compound, symmetry, system, theory, remark, result
RbCdAs, P4/nmm, -, r2SCAN, -, mean atomic volume 29.6 Å³ per atom
Li14Mg2Si3, R3m, -, PBE, -, crystallographic density D_x 1.23 g/cc; cohesive energy (E_coh) 2.22 eV per atom; density of states at the Fermi level 0.29 per eV per atom
NaOH·2H2O, Pmm2, -, r2SCAN+rVV10, or more, largest principal effective mass of holes 50 mₑ
LaCo4Ni, P-6m2, -, r2SCAN, -, maximum local moment m_max 1.82 μB; μ_0M 0.88 T; magnitude of the spin polarisation of the Fermi-level density of states 61 %; energy change from FM to the most stable non-FM ordering 38 meV per magnetic atom
KAs4O6Br, P6/mmm, -, PBE, -, magnetization M 0.00 Bohr magnetons per atom
Mn2CoNi, P4/mmm, -, r2SCAN, -, mean atomic volume 12.0 Å³ per atom
half-Heusler ZrPdPb, F-43m, -, r2SCAN, -, mean atomic volume 22.3 Å³ per atom
LaCdAsO, P4/nmm, -, r2SCAN, -, computed minimum direct band gap 1.59 eV
KLaCd2S4, R-3m, -, HSE06, -, computed band-gap energy 2.85 eV
CoAl(BO3)2, R-3, -, PBE, -, computed minimum direct band gap 1.39 eV
Mn4Au, I4/mmm, -, r2SCAN, -, maximum local moment m_max 3.96 μB; μ_0M 0.00 T; magnitude of the spin polarisation of the Fermi-level density of states 0.0 %; energy change from FM to the most stable non-FM ordering -237 meV per magnetic atom
CsAg2InSb2, P-3m1, -, r2SCAN+rVV10, -, magnetization M 0.00 Bohr magnetons per atom
Ni2CoF6, P4_2/mnm, -, r2SCAN, -, magnetization M 0.00 Bohr magnetons per atom
BiSbSi2Se6, R3, -, rev-vdW-DF2, -, "computed monolayer E_g,dir − E_g 0.30 eV; depth of the highest occupied state below the vacuum level in an isolated layer 5.75 eV; vacuum level difference across the freestanding monolayer 0.00 eV; computed band gap increase from bulk to freestanding monolayer 0.83 eV; areal magnetization of an isolated monolayer 0 μB per nm²"
KCoBr3, P63/mmc, -, r2SCAN+rVV10, -, maximum local moment m_max 2.55 μB; μ_0M 0.00 T
MnIrBeSi, F-43m, -, r2SCAN, -, computed band-gap energy 0.00 eV
Cd2Mn3O8, C2/m, pH: 14, "a Pourbaix diagram (r2SCAN, with tabulated energies of ions and oxides)", -, "maximum aqueous decomposition free energy ΔG_pbx between 0.6 and 1.5 V at pH 14 0.08 eV per atom; max. dissolved or volatilized atom fraction (O and H not counted, pH 14, E = 0.6 to 1.5 V) 100 %; volume ratio of oxygen-containing solid products to the parent phase at its least stable potential between 0.6 and 1.5 V at pH 14 0.0"
ZnCr2TeSe3, R-3m, -, r2SCAN, -, magnetization M 0.86 Bohr magnetons per atom
CsLiSiF6, P3m1, -, r2SCAN0, -, mean atomic volume 18.3 Å³ per atom
SrMn(PO4)2, C2/m, -, r2SCAN+U, -, mean atomic volume 12.2 Å³ per atom
CsTl(BF4)2, I-4m2, -, PBE, -, heat of formation -2.83 eV per atom
BaAu2O4, Fmmm, no spin, r2SCAN+rVV10, -, computed band-gap energy 1.61 eV
LiMn2S4, Fd-3m, -, r2SCAN, the magnetic order is undecided, maximum local moment m_max 3.30 μB; μ_0M 0.00 T; magnitude of the spin polarisation of the Fermi-level density of states 0.0 %; energy change from FM to the most stable non-FM ordering -1 meV per magnetic atom
LaMoBO6, P2_1, -, r2SCAN+rVV10, -, crystallographic density D_x 3.95 g/cc; formation energy with respect to competing phases 104 meV atom⁻¹; cohesive energy (E_coh) 6.50 eV per atom